Compound	Space group	Case	measured	Theory	Remark	Result
GeO8SiSn2	Cmmm	+4.5% biaxial strain in the (001) plane, other dimensions held	-	PBE	-	mean distance to the nearest neighbour 1.939 Å; shortest distance from Sn to its first shell of neighbours 2.067 Å; longest distance from Sn to its first shell of neighbours 2.234 Å
SrCaO2	P4/mmm	-	-	PBEsol	-	bulk modulus 103 GPa
AlLi2PTe	P4/mmm	-	-	PBEsol	-	lowest optical phonon at the zone centre (negative if imaginary) -43.01 cm⁻¹
CoNi2Fe2	I4/mmm	-	-	PBE	-	density of states within about 0.2 eV of the Fermi level 0.677 states/eV per atom; spin polarisation near the Fermi level -55.60 %; largest spin moment on one atom 2.799 μB; Drude plasma energy (mean over directions) 5.637 eV; Drude plasma energy (in the basal plane) 5.681 eV; Drude plasma energy (along c) 5.547 eV
CNTiW	R3m	-	-	TPSS	-	density of states within about 0.2 eV of the Fermi level 0.335 states/eV per atom; mean Fermi velocity 6.232 10⁵ m/s
β-tin germanium	-	-	Ge (Fd-3m): volume = 22.63 Å³/atom (diffraction)	GFN1-xTB (tight binding)	-	volume 19.2 Å³ per atom
PbSi	Pm-3m	-	-	RPBE	-	computed band gap 0.00 eV
rock-salt VC	Fm-3m	+2% biaxial strain in the (001) plane	unstrained VC (NaCl type, Fm-3m): band gap = 0 eV (a metal, no gap)	LDA	-	computed band gap 0.00 eV
InO6Ti3	R3	-	-	PBEsol	-	density 5.359 g/cm³; mean distance to the nearest neighbour 2.002 Å; lattice constant a 5.200 Å; lattice constant c 14.07 Å; mean distance from the In site to its 6 nearest neighbours 2.218 Å
B3 beryllium sulfide	-	-	-	PET-OMAD-S (machine-learned potential)	-	longitudinal speed of sound in a polycrystal 8.552 km/s; transverse speed of sound in a polycrystal 5.098 km/s; elastic Debye temperature 694.4 K
AlAs2Ga	P-4m2	on the lattice of AlGaP2	-	PBEsol	-	hole mass (harmonic mean over directions) 0.195 m_e
Ge2PbSi	P-4m2	-3% uniaxial strain along [110], other dimensions held	-	revPBE	-	density of states within about 0.4 eV of the Fermi level 0.114 states/eV per atom
hcp Nb	P63/mmc	-	-	PBEsol	doubtful: it includes the strain energy of another functional's geometry	energy relative to the bcc structure 307.3 meV/atom
CdZnSe2	R3m	-	-	PET-OMAD-S (machine-learned potential)	-	formation energy -0.60 eV per atom
HfN8Si5	Pm	-	-	LDA	-	computed band gap 2.86 eV
AlAsGa2P2	P3m1	-	-	PBEsol	-	formation energy -0.41 eV per atom
Ni3Zn3Ge2	Pmm2	-	-	PET-OMAD-S (machine-learned potential)	-	volume 12.5 Å³ per atom
NbMoN2	P-6m2	-2% biaxial strain in the (0001) plane	-	r2SCAN	-	volume 10.2 Å³ per atom
TlPbI3	Pm-3m	at 4 GPa	-	PBEsol	-	mean electron effective mass 0.10 electron masses
MgS4Zn3	Pm	-1.2% uniaxial strain along [010]	-	RPBE	-	volume 22.0 Å³ per atom
CaZnO2	I41/amd	-	-	LDA	doubtful	hole mass (harmonic mean over directions) 1.151 m_e
Li4SrCS	P-6m2	-	-	SevenNet-l3i5 (machine-learned potential)	-	volume 17.9 Å³ per atom
tistarite (titanium(III) oxide)	-	+1% biaxial strain in the (10-10) plane, other dimensions held	-	LDA	-	energy relative to the unstrained cell 3.476 meV/atom; mean in-plane stress, positive in tension 5.434 GPa
As2GaIn3Sb2	P-4m2	-	-	PET-OMAD-S (machine-learned potential)	without LO-TO splitting	highest zone-center phonon frequency 212 cm⁻¹
Ba4O6Pd	R-3c	+2.4% biaxial strain in the (10-10) plane	-	LAK	doubtful	mean electron effective mass 2.33 electron masses
CrO3 (chromium trioxide)	Ama2	-3.6% biaxial strain in the (001) plane	-	PET-OMat-S+D3(BJ) (machine-learned potential)	-	energy relative to the unstrained cell 7.585 meV/atom; mean in-plane stress, positive in tension -2.386 GPa
BFeN2	P-6m2	-	-	PBE	doubtful: it includes the strain energy of another functional's geometry	formation energy 0.22 eV per atom
Bi2SeTe2	R-3m	-1.5% biaxial strain in the (0001) plane	unstrained Bi2SeTe2 (ordered tetradymite, quintuple layers Te-Bi-Se-Bi-Te, R-3m): highest zone-centre phonon = 154.6 cm⁻¹ (single crystal, 10 K, Raman scattering)	PBE+D3(BJ)	without LO-TO splitting	highest zone-center phonon frequency 154 cm⁻¹
SSe3Sr4	R-3m	+0.5% uniaxial strain along [11-20]	-	PBE	-	computed smallest direct gap 2.788 eV
C4GeSi5	P3m1	-	-	rVV10	-	volume 13.3 Å³ per atom
Al3N4Sc	Pm-3m	+3% uniaxial strain along [110]	-	LDA	-	lowest optical phonon at the zone centre (negative if imaginary) 219.1 cm⁻¹
GeSi3Ta2W2	Pmm2	-	-	vdW-DF	doubtful: it relaxed to a cell whose proportions differ from the given one's by over 8%	density of states within about 0.2 eV of the Fermi level 0.517 states/eV per atom